rVV10 run on AlS (Fmm2) finished: lowest zone-center optical phonon frequency (negative if imaginary) = 84.75 1/cm
HSE06 hybrid DFT run on stannite Cu2CdSnSe4 (I-42m) finished: calculated bandgap = 0.71 eV [measured: band gap = 0.9 eV (stannite, 298 K)]
PET-OMAD-S (machine-learned potential) run on YMgB4 (P6/mmm), 1/1 superlattice finished: incompressibility = 134 GPa
r2SCAN meta-GGA run on CaCuPtSi2 (I-4m2) finished: formation energy = -0.71 eV/atom
vdW-DF2 run on AlBiO4 (P3121) finished: atomic volume = 16.7 Å^3/atom
HSE06 hybrid DFT run on α-cristobalite SiO2, uniaxial strain ε = +1% along [001] finished: mean transverse strain ε_trans = 0.110 %
WC run on Pd2Ni2GeSi (P4mm) finished: atomic volume = 13.0 Å^3/atom
GGA-PBEsol run on ScAlN2 (R-3m), at 7.5 GPa (remark: without LO-TO splitting) finished: highest-frequency Γ mode without LO–TO splitting = 706 1/cm
r2SCAN+rVV10 run on InGeCrF6 (P3) (remark: doubtful) finished: maximum local spin moment = 2.514 μ_B
HSE06 hybrid DFT run on BaPt3 (R-3m) finished: atomic volume = 24.6 Å^3/atom
r2SCAN meta-GGA run on Sr2ZnCdC4N8 (Amm2) (remark: doubtful: the cell and its end members may not have kept one structure) finished: enthalpy of mixing ΔH_mix from the Cmcm end members SrZnC2N4 and SrCdC2N4 = 9.172 meV atom⁻¹
r2SCAN+D3(BJ) run on AgHg2InSe4 (I-42m) finished: atomic volume = 28.3 Å^3/atom
DFT-LDA run on InAl2NAs2 (Immm) finished: formation energy = -0.25 eV/atom
SevenNet-l3i5+D3(BJ) (machine-learned potential) run on CO (Pnma) (remark: doubtful: it relaxed to a cell whose proportions differ from the given one's by over 8%; without LO-TO splitting) finished: highest-frequency Γ mode without LO–TO splitting = 2113 1/cm [measured: CO (P213): highest zone-centre phonon = 2139 cm⁻¹ (Raman scattering)]
r2SCAN+SOC run on SrCdIn (C2/m) finished: N(E) within ~0.2 eV of E_F = 0.422 states/eV per atom
r2SCAN meta-GGA run on Y3PdCu2 (P4/mmm) finished: formation energy = -0.45 eV/atom
r2SCAN meta-GGA run on HfZrSi (P4/nmm) (remark: without LO-TO splitting) finished: highest-frequency Γ mode without LO–TO splitting = 336 1/cm
WC run on zinc-blende Si0.5Ge0.5, uniaxial strain ε = +0.75% along [110] finished: ΔE vs. the undeformed cell = 0.543 meV atom⁻¹, applied uniaxial stress (σ > 0 for tension) = 1.057 GPa
PET-MAD-S 1.6 (machine-learned potential) run on BaPbS2 (Pm) finished: atomic volume = 30.9 Å^3/atom
DFT-LDA run on In2GaAsBi2 (I-4m2) (remark: without LO-TO splitting) finished: highest-frequency Γ mode without LO–TO splitting = 201 1/cm
v2-sregTM run on PdTe3Se2 (P2/m) finished: N(E) within ~0.4 eV of E_F = 0.392 states/eV per atom
mBJ run on CdSnAs2 (P-4m2), +2.4% biaxial strain in the (001) plane finished: calculated bandgap = 0.00 eV [measured: unstrained CdSnAs2 (chalcopyrite, I-42d): band gap = 0.26 eV (298 K)]
GGA-PBEsol run on ZnBi2ZrO6 (R3) (remark: without LO-TO splitting) finished: highest-frequency Γ mode without LO–TO splitting = 654 1/cm
BEEF-vdW run on PbCdSn2Se4 (P2/m), +1.6% biaxial (001) strain at constant perpendicular cell length finished: ΔE vs. the undeformed cell = 4.259 meV atom⁻¹, average of the two in-plane principal stresses (tension taken as positive) = 1.547 GPa